First-principles data

PET-OMAD-S+D3(BJ) (machine-learned potential) predicts that a sheet of WO2 (R3m) (4 layers) has a cleavage energy E_cl of 0.7 J/m2. DFT (LDA) gives the (110) surface of Fe3NiB2 (Fmm2) (7.0 Å film) a DOS near E_F (about ±0.2 eV) of 0.869 states/eV per atom, a spin polarization ratio near the Fermi energy of -25.82 % and a highest spin magnetic moment among all atomic sites of 2.340 μ_B. DFT-PBE predicts that ordered Sc₀.₅In₀.₅N (C2/m, no. 12) has an E_form of -0.8 eV atom⁻¹. DFT (r2SCAN) gives AlBN₂(11-20) (R3m, no. 160) (14.2 Å thick layer) (remark: doubtful: the cells may differ in a second way, such as a distortion that only some of them made, so their differences needn't come from the stated change) a valence band maximum below the vacuum level of 4.9 eV. DFT-PBEsol gives Cs2LiInCl4 (P4mm) an a of 4.887 Å and a c lattice constant of 11.42 Å. DFT-PBEsol gives ordered HgS₀.₅Se₀.₅ (P3m1, no. 156) (remark: doubtful: it includes the strain energy of another functional's geometry) an E_form of -0.2 eV atom⁻¹. DFT (LDA) predicts that ordered Ga₀.₂Al₀.₈P₀.₈As₀.₂(11-20) (R3m, no. 160) (3.9 Å thick layer) has a valence band maximum below the vacuum level of 6.1 eV. DFT-PBEsol gives the (010) surface plane of rubidium aluminum oxide RbAlO₂ (Pna2₁, no. 33) (8.0 Å thick layer) (remark: doubtful: it includes the strain energy of another functional's geometry) a surface energy σ of 1.1 J/m2. DFT-PBE gives TiSiO₄ (Cmmm, no. 65) an a of 6.296 Å, a b lattice parameter of 6.360 Å and a c lattice constant of 2.805 Å. DFT-PBE predicts that v_Be⁰ (12-fold site) in Be₁₂Ti intermetallic (C2/m, no. 12) (calculated in a cell of 26 atoms) has a DOS near E_F (about ±0.4 eV) of 0.224 states/eV per atom. DFT-PBE gives PdNiSi2 (P21/m) a DOS near E_F (about ±0.2 eV) of 0.327 states/eV per atom, a Voigt–Reuss–Hill shear modulus of 65.97 GPa and a Young's modulus (Voigt–Reuss–Hill average) of 173.8 GPa. rev-vdW-DF2 gives Cu₂GeTe₃ (Imm2, no. 44) (remark: doubtful: it includes the strain energy of another functional's geometry) an E_form of 0.0 eV atom⁻¹. Experimentally, Cu2GeTe3 (phase not stated) has a formation enthalpy of -92 kJ/mol (298 K, EMF). MS2 gives the (110) surface of Na3Bi (Fm-3m) (5.4 Å film) (remark: doubtful: it includes the strain energy of another functional's geometry) a surface energy σ of 0.3 J/m2. MACE-MPA-0+D3(BJ) (machine-learned potential) gives a freestanding sheet of tin fluoride SnF₄ (I4/mmm, no. 139) (1-layer slab) a cleavage energy E_cl of 0.2 J/m2. optB88-vdW gives 3R-MoSe₂ a direction-averaged hole mass m_h (harmonic mean) of 0.935 mₑ. Experiment gives MoSe2 (phase not stated) a hole mass of 0.67 m_e (monolayer, spin-resolved, lighter of two spin-split valence bands). rev-vdW-DF2 gives the (010) surface of WMo2 (Fmmm) (8.9 Å film) a DOS near E_F (about ±0.2 eV) of 0.924 states/eV per atom. DFT-PBE predicts that Si_In in scandium indium gallium oxide ScInGa₂O₆ (R3, no. 146) (1-in-4 replacement) has a ΔE_sub of -0.4 eV. DFT-PBEsol gives HfZrCN(11-20) (R3m, no. 160) (8.2 Å thick layer) a DOS near E_F (about ±0.2 eV) of 0.262 states/eV per atom. DFT (r2SCAN) gives ordered Hf₀.₅Ti₀.₅O₂(100) (I-4m2, no. 119) (7.8 Å thick layer) a CBM depth below vacuum of 3.7 eV. PET-OMat-S (machine-learned potential) gives a freestanding sheet of Bi₂SbAs₃Se₂Te₇ a mixing energy relative to isostructural Bi₂Sb₄Se₂Te₇ and Bi₂As₄Se₂Te₇ sheets of -4.237 meV per atom. PET-OMAD-S (machine-learned potential) predicts that ZB InAs has a mean atomic volume of 28 Å³ per atom. In the lab, it shows a volume of 27.79 Å³/atom (diffraction). HSE06@PBE gives the (11-20) surface of HgZnS2 (P3m1) (4.0 Å film) a valence band maximum below the vacuum level of 6.9 eV. DFT (r2SCAN) predicts that the (11-20) surface of CdHgTe2 (P3m1) (11.5 Å film) has an average nearest-neighbor distance of 2.799 Å, a height difference between the highest and lowest nuclei in the film of 9.670 Å and a shortest nearest-neighbor distance of 2.758 Å. DFT-PBE predicts that a thin film exposing the (110) face of cesium platinum bromide Cs₂PtBr₆ (roughly 8 angstroms thick, using the ordered phase's crystallographic axes, outermost bromine atoms replaced by fluorine) has an average nearest-neighbor distance of 2.521 Å, a vertical height h between the lowest and highest atoms of 5.620 Å and a d_NN between a substituted site and the rest of the film of 2.036 Å. RPBE gives face-centered cubic Co(111) (6.1 Å thick layer) a DOS near E_F (about ±0.2 eV) of 1.273 states/eV per atom, a spin polarization ratio near the Fermi energy of -76.95 % and a highest spin magnetic moment among all atomic sites of 1.844 μ_B. DFT-PBE predicts that CoAg intermetallic (P-6m2, no. 187) has a mean atomic volume of 15 Å³ per atom. DFT (r2SCAN) gives ReSTe(001) (F-43m, no. 216) (10.0 Å thick layer) a WF of 4.7 eV. RPBE+D3 gives hexagonal CdTe(10-10) (4.0 Å thick layer) a valence band maximum below the vacuum level of 5.2 eV. When CdTe (F-43m) is measured, the ionisation energy is 5.78 eV. PBE+D3(BJ) gives Sb_Se (next to 2 Hf and 1 Zr) in ordered Hf₀.₅Zr₀.₅SSe (Pm, no. 6) (1-in-8 replacement) an a of 5.898 Å, a b lattice parameter of 3.665 Å, a c lattice constant of 6.341 Å, an average distance from the impurity site to the 3 nearest atoms of 2.910 Å and a change in average atomic volume of -0.482 %. vdW-DF2 predicts that Au_Zn in copper zinc tin sulfide Cu₂ZnSnS₄ (I-4, no. 82) (1-in-4 replacement) has a calculated max. energy gap near E_F of 0.209 eV and a calculated HOMO-LUMO energy gap ΔE_HL of 0.000 eV. SCAN gives a thin film exposing the (100) face of ordered W₀.₅Mo₀.₅Si₂ (~8 Å thick ({001} of the parent tetragonal lattice), outermost Si replaced by As) a DOS near E_F (about ±0.2 eV) of 0.680 states/eV per atom. DFT (r2SCAN) predicts that the (010) surface plane of hafnium platinum silicide HfPtSi₂ (Pmc2₁, no. 26) (6.8 Å thick layer) has a WF of 3.5 eV.